HfTiO$_4$ (hafnium titanate) (P2$_1$/m, monoclinic), (010) facet, 3.6 Å thick; DFT-PBEsol; theoretical minimum direct energy gap: 3.952 eV
Al$_2$CO (aluminium monoxycarbide) (P-6m2, hexagonal), (11-20) facet, 10.4 Å thick; HSE06@PBE; theoretical minimum direct energy gap: 3.396 eV
GeSb$_2$Te$_4$ (GST-124) (R3m, rhombohedral), two-dimensional (2D) nanosheet, layer number N = 1; DFT-HSE06; theoretical minimum direct energy gap: 0.700 eV
3R-MoSSe (R3m, rhombohedral), two-dimensional (2D) nanosheet, 3 monolayers; r2SCAN+rVV10; theoretical minimum direct energy gap: 0.712 eV
Cd2PI (P3m1), (11-20) surface, 8.7 Å film; PBE0@PBE; theoretical minimum direct energy gap: 2.792 eV
GaS (R-3m), sheet, 1 layer; PBE0+D3(BJ)-ATM; theoretical minimum direct energy gap: 4.319 eV; vs experimental value: GaS (3-layer polytype, R-3m): band gap = 2.55 eV (film, room-temperature photoluminescence)
γ-CuI (F-43m), (110) surface, 4.2 Å film; DFT-PBEsol; theoretical minimum direct energy gap: 1.946 eV; vs experimental value: bulk CuI (F-43m): band gap = 2.95 eV (298 K)
Pb$_3$S$_2$Se (P-3m1, trigonal); DFT-HSE06; theoretical minimum direct energy gap: 0.909 eV